First-principles data

Calculations on W2MoSi6 [C222] (+1% biaxial strain in the (001) plane, other dimensions held) with rev-vdW-DF2 yield a strain energy of 3.924 meV atom⁻¹ and an average in-plane stress (tensile positive) of 4.657 GPa.
Calculations on Pb2SSe [R-3m] (+4.5% shear strain between [1-100] and [0001]) with MACE-MPA-0 (machine-learned potential) yield a strain energy of 6.239 meV atom⁻¹ and a shearing stress of 1.563 GPa.
With r2SCAN+D3(BJ), we obtain for ordered Ga₀.₇₅Al₀.₂₅As [No. 115] ((001) in-plane biaxial strain of +2%) (remark: without LO-TO splitting) a top zone-centre optical mode of 376 cm⁻¹.
With PBE, we obtain for TiO₂(B) a length of lattice vector a of 12.28 Å, a cell length b of 3.759 Å, a unit-cell edge length c of 6.625 Å, a ρ_calc of 3.629 g/cm3, an average nearest-neighbor distance ⟨dNN⟩ of 1.863 Å and a β angle of the conventional unit cell of 107.0 degrees. As measured, TiO2 (C2/m) has a = 12.179, b = 3.741, c = 6.525 Å (powder, diffraction, on the paper's own axes) and a density of 3.73 g/cm³ (TiO2(B), monoclinic).
Calculations on Zr₃C₂N [No. 182] with PBEsol yield a length of lattice vector a of 5.617 Å, a unit-cell edge length c of 5.450 Å, a ρ_calc of 6.950 g/cm3 and an average nearest-neighbor distance ⟨dNN⟩ of 2.311 Å.
With LDA, we obtain for ScB₅N₆ [No. 155] (P = 0.5 GPa) a calculated minimum vertical band gap of 2.333 eV.
With LDA, we obtain for Al3PAs2 [Imm2] a speed of sound (longitudinal, polycrystalline) of 6.423 km s⁻¹, a polycrystalline transverse sound velocity of 3.654 km s⁻¹ and a Debye temperature derived from elastic moduli of 434.8 K.
With WC, we obtain for CaCo₂S₄ [No. 227] an average electron effective mass of 0.58 m_0.
Calculations on ordered Hf₀.₅Ti₀.₅B [No. 166] (in the unit cell of HfTiC₂) with PBE yield a calculated bandgap of 0.00 eV.
Calculations on ZnCdBi₄Se₈ [No. 5] with HSE06@PBE yield a calculated bandgap of 0.77 eV.
Calculations on ordered In₀.₅Al₀.₅P [No. 115] (-1% strain applied along the [001] axis) with PET-MAD-S 1.6 (machine-learned potential) yield a volume per atom of 22.9 Å3/atom.
Calculations on ordered Na₀.₅Li₀.₅Se [No. 194] with r2SCAN yield a volume per atom of 22.3 Å3/atom.
With LDA, we obtain for ordered InP₀.₂₅As₀.₇₅ [No. 156] a formation energy from the elements of -0.20 eV atom⁻¹.
With PBE+U, we obtain for Sr₄Fe₆SbO₁₂ [No. 42] a formation energy from the elements of -2.00 eV atom⁻¹.
With WC, we obtain for YReFe₂Si₂ [No. 65] a magnetic moment per atom of 0.56 μ_B/atom.
Calculations on SnZrO₃ [No. 160] ((0001) in-plane biaxial strain of -1%) with PBEsol yield a strain energy of 2.596 meV atom⁻¹ and an average in-plane stress (tensile positive) of -2.689 GPa.